First-principles data

1. Cd1 Sb2 Sr1 (space group P4/nmm): PET-OMAD-S (machine-learned potential) cell volume per atom 28 Å3/atom
2. Al3 Cu1 Pt1 (space group P2/c), 2:2 superlattice: PBEsol cell volume per atom 15 Å3/atom
3. Zn2Si (space group Fm-3m): PBEsol cell volume per atom 16 Å3/atom
4. Ir2 W1 (space group C2/m): r²SCAN cell volume per atom 15 Å3/atom
5. alpha-VIr: HSE06 cell volume per atom 13 Å3/atom [measured: volume 13.67 Å³/atom (diffraction)]
6. Bi1 Co1 In2 La1 (space group P4/mmm): HSE06 cell volume per atom 25 Å3/atom
7. B2 PdAl (space group Pm-3m): HSE06 cell volume per atom 14 Å3/atom
8. As1 Rb1 Zn1 (space group P6_3/mmc): HSE06 cell volume per atom 29 Å3/atom
9. Al1 Sc1 Te2 (space group P-3m1), 4:4 superlattice: HSE06 cell volume per atom 26 Å3/atom
10. Al1 Cd1 Rh4 Ti1 Zn1 (space group P4/mmm), 1:1 superlattice: r²SCAN cell volume per atom 14 Å3/atom
11. Co2 Cu3 Pt1 (space group Amm2): EAM (force field) cell volume per atom 12 Å3/atom
12. In2Ga2PN2Sb (space group P-4), 2 + 2 superlattice: PBEsol cell volume per atom 19 Å3/atom